InGa3N4 (space group P-4m2); DFT (PBE); calculated direct band gap 0.967 eV; vs experiment: In0.25Ga0.75N (alloy, wurtzite, P63mc): band gap 2.71 eV (film, spectroscopic ellipsometry)
MgI2 (space group R-3m), -2.4% biaxial strain in the (0001) plane; PBE+D3(BJ); V/N 32.4 Å³ per atom; vs experiment: unstrained MgI2 (P-3m1): volume 34.18 Å³/atom (150 K, diffraction)
TiCoMoAl (space group F-43m); revTPSS (remark: doubtful: the cell isn't fully relaxed); V/N 13.9 Å³ per atom
lutetium tantalate (space group P21); DFT (PBEsol); V/N 11.5 Å³ per atom; vs experiment: LuTaO4 (P2/c): volume 11.92 Å³/atom (diffraction)